When Cs2Sc6S9 (P-31m) is calculated with r2SCAN+rVV10, the calculated band gap is 0.00 eV.
We ran DD-RSH-CAM with spin-orbit coupling on Cs2SrTaO4F (Cmcm) and found that its calculated band gap is 7.93 eV.
We ran r²SCAN on Y2CrO6 (C2/c) and found that its calculated band gap is 2.08 eV.
When Zn2Ga2O5 (Cmcm) is calculated with HSE06, the calculated band gap is 2.84 eV.
When Zn8(NH2)3(OH)2F11 (P1) is calculated with HSE06, the calculated band gap is 4.96 eV.
We ran r2SCAN+rVV10 on Ba3Sr2(BO3)3Br (C2221) and found that its calculated band gap is 4.46 eV.
We ran HSE06 on MgBeSi2N4 (I-4) and found that its calculated band gap is 4.59 eV.
We ran HSE06 on Mg6Se5S (C2/m) and found that its calculated band gap is 2.78 eV.
When Mg3Be8Al6GeSiN16 (P3m1) is calculated with HSE06, the calculated band gap is 4.17 eV.
We ran HSE06 on BaHgO2 (P6_322) and found that its calculated band gap is 3.79 eV.
When Li4MgZn3N4 (P-43m) is calculated with HSE06, the calculated band gap is 2.39 eV.
We ran r²SCAN on Mn3Ge2O10 (C2/m) and found that its calculated band gap is 2.01 eV.
We ran r²SCAN on double perovskite Sr2InTaO6 and found that its calculated band gap is 4.79 eV. When it is measured, the band gap is 3.84 eV (powder, diffuse reflectance).
We ran HSE06 on Na8CaZnW2N8 (C2) and found that its calculated band gap is 2.79 eV.
When AlVO(PO4) (C2/c) is calculated with HSE06, the calculated band gap is 4.11 eV.
We ran HSE06+D3 on BeSe (R3m) and found that its calculated band gap is 3.71 eV. As measured, BeSe (F-43m) has a band gap of 4.2 eV.
We ran DD-r2SCANH with spin-orbit coupling on BiIrS (P2_13) and found that its calculated band gap is 1.02 eV.
When AlV3Mo6S18 (P63/mmc) is calculated with HSE06, the calculated band gap is 0.57 eV.
We ran HSEsol on La15AuO24 (I4/m) and found that its calculated band gap is 3.88 eV.
When CaPd2Sn (Fm-3m) is calculated with r²SCAN, the calculated band gap is 0.00 eV.
When Ni16Pt16Ge6Si24BAs (P1) is calculated with r²SCAN, the calculated band gap is 0.00 eV.
We ran HSE06 on Y6Mg3O2N2Se6F2 (P-1) and found that its calculated band gap is 3.51 eV.
We ran r²SCAN on CdAl2Te4 (I-42m) and found that its calculated band gap is 1.81 eV.
When Mg2SnSe4 (Fd-3m) is calculated with HSE06, the calculated band gap is 0.43 eV.
When KNaCuSi4O10 (P-1) is calculated with HSE06, the calculated band gap is 4.51 eV.
We ran HSE06 on LiGeSi3As4 (C2/m) and found that its calculated band gap is 1.23 eV.
We ran HSE06 on Zn2SeS (P-4m2) and found that its calculated band gap is 2.81 eV.
We ran HSE06 on CdB6O10 (P2_13) and found that its calculated band gap is 6.01 eV.
We ran HSE06 on Cs2S4O13 (C2/c) and found that its calculated band gap is 6.94 eV.
We ran HSE06+D3 on Hg2(SH)SCl (P2_1/m) and found that its calculated band gap is 1.66 eV.
We ran HSE06 on CuAu-ordered CuAlS2 and found that its calculated band gap is 2.82 eV. When CuAlS2 (chalcopyrite) is measured, the band gap is 3.5 eV (approximate).
We ran r²SCAN on Sm2Zr2O5SeS (C2/m) (remark: 4f levels left out) and found that its calculated band gap is 2.36 eV.